{"compound": "Al2PAs", "space_group": "#160", "system": "+0.5% biaxial strain parallel to (0001)", "method": "GW (G0W0@PBE)", "computed band gap [eV]": 2.1}
{"compound": "WMoSSe3", "space_group": "P3m1", "method": "GW (G0W0@LDA)", "remark": "doubtful", "computed band gap [eV]": 1.2}
{"compound": "MgGeN2", "space_group": "#156", "method": "PBE+D3(BJ)", "computed band gap [eV]": 0.2, "expt.": "MgGeN2 (Pna21): band gap 4.28 eV (film, optical transmittance)"}
{"compound": "MgSiP2", "space_group": "#33", "method": "DFT-r2SCAN", "computed band gap [eV]": 2.1, "expt.": "MgSiP2 (chalcopyrite, I-42d): band gap 2.34 eV (UV-vis-NIR transmittance)"}
{"compound": "BaCdPF", "space_group": "#129", "system": "+4.5% biaxial strain parallel to (001)", "method": "GW (G0W0@PBEsol)", "computed band gap [eV]": 1.4}
{"compound": "zinc-blende SiGe", "method": "PBE0@PBE", "computed band gap [eV]": 1.7, "expt.": "Si0.5Ge0.5 (alloy, amorphous): optical gap 1.45 eV (film, hydrogenated a-Si,Ge:H, about 50 at.% Ge, glow discharge, Tauc plot)"}
{"compound": "ZnWO4", "space_group": "#13", "system": "uniaxially strained by +0.75% along [100]", "method": "GLLB-SC", "computed band gap [eV]": 4.7}
{"compound": "Rb2TaNbO6", "space_group": "#123", "system": "+1.8% [110]/[001] shear strain", "method": "HSE06@PBE", "computed band gap [eV]": 3.3}